| compound | symmetry | case | functional | result | observed |
|---|---|---|---|---|---|
| CaLa3Sb2 | I4mm, no. 107 | - | PBEsol | energy of formation -0.90 eV per atom | - |
| CaY2O3Te | P42/mnm | - | r2SCAN | holes' distance to the next band at their edge 0.00 eV; electrons' least distance to the next band, among the states near their edge 0.00 eV; holes' least distance to the next band, among the states near their edge 0.00 eV; distance from the electrons' edge to the other spin's 0.00 eV; distance from the holes' edge to the other spin's 0.00 eV | - |
| CaMgCdN2 | P3m1, no. 156 | - | r2SCAN | volume 14.3 Å³ per atom | - |
| NaMo6Se2S6 | R-3, no. 148 | spin polarization neglected | r2SCAN | energy of formation -0.82 eV per atom | - |
| trinickel phosphide | R3, no. 146 | - | r2SCAN | volume 10.8 Å³ per atom | Ni3P (I-4): volume 10.98 Å³/atom (diffraction) |
| SrSbSeF | P2_1/m, no. 11 | - | r2SCAN | width of the hyperbolic range of photon energy 0.78 eV; chroma C* 16; lightness L* 67; redness a* 10; yellowness b* 12; share of sunlight that a flat surface absorbs 53 % | - |
| KGeBr3 | Pna21 | - | r2SCAN+rVV10 | volume 32.1 Å³ per atom | - |
| boron oxide | P3_2, no. 145 | - | PBEsol | electronic permittivity 3.07; lowest optical vibration at Γ 87 cm⁻¹; highest vibration at Γ, with the longitudinal shift 1406 cm⁻¹; width of negative permittivity between 770 and 1250 cm⁻¹ 174 cm⁻¹ | - |
| Cs2KLaCl6 | Fm-3m | - | r2SCAN+rVV10 | energy of formation -2.52 eV per atom | - |
| NaCl-type neodymium monosulfide | - | - | r2SCAN | volume 23.8 Å³ per atom | volume 23.16 Å³/atom (diffraction) |
| zinc aluminum selenide | Fd-3m, no. 227 | - | HSE06 | volume 21.2 Å³ per atom | ZnAl2Se4 (I-4): volume 23.58 Å³/atom (diffraction) |
| Rb2Nb2OSe5 | P21 | - | r2SCAN+rVV10 | lowest optical vibration at Γ 17 cm⁻¹; highest vibration at Γ, with the longitudinal shift 621 cm⁻¹ | - |